Simulation summary

Cd₄SeTe₄Zn in Cm by r2SCAN => mean atomic volume 32 Å³ per atom
AlNi₂V in P4/mmm, biaxial ε∥ = -2%, (001) plane by r2SCAN => mean atomic volume 12 Å³ per atom
Pb₅SrTe₆ in C2/m by HSE06 => mean atomic volume 35 Å³ per atom
AlIn₇N₈ in Amm2 by PET-MAD-S 1.6 (machine-learned potential) => mean atomic volume 15 Å³ per atom
LiPt₂ in Fd3̄m by HSE03 => mean atomic volume 17 Å³ per atom; vs experiment: volume 18.29 Å³/atom (diffraction)
MgTe₃Zn₂ in P3̄m1 by r2SCAN => mean atomic volume 24 Å³ per atom
Ag₂PSbSr₂ in P6̄m2, biaxial ε∥ = +3%, (101̄0) plane by HSE12s+SOC => mean atomic volume 27 Å³ per atom
Cu₂O₅Sr₂ in Pbam, -2.4% strain applied along the [100] axis by HSE06 => mean atomic volume 12 Å³ per atom
Cd4ZnO5 in R3m, at 8 GPa by r2SCAN => mean atomic volume 15 Å³ per atom
SbS2 in C2/m by HSE06+D3 => mean atomic volume 24 Å³ per atom
Pd₃PtTa₄ in Fmm2 by PBEsol => mean atomic volume 16 Å³ per atom
Al₄Co₂TaTi in Pmm2, biaxial ε∥ = +1.5%, (010) plane by r2SCAN => mean atomic volume 14 Å³ per atom
GeSi₅ in C222, biaxial ε∥ = -1.5%, (001) plane by Tersoff (force field) => mean atomic volume 20 Å³ per atom
TiMo5Ir2 in P-4m2, +3% uniaxial strain along [100] by MACE-MPA-0 (machine-learned potential) => mean atomic volume 15 Å³ per atom
NiAs-type NbS in P63/mmc, at 7.5 GPa by PET-MAD-S 1.6 (machine-learned potential) => mean atomic volume 15 Å³ per atom; vs experiment: NbS (P63/mmc) at ambient pressure: volume 15.42 Å³/atom (diffraction)
CoGeW in Pnma by SevenNet-l3i5 (machine-learned potential) (remark: doubtful: it relaxed to a cell whose proportions differ from the given one's by over 8%) => mean atomic volume 13 Å³ per atom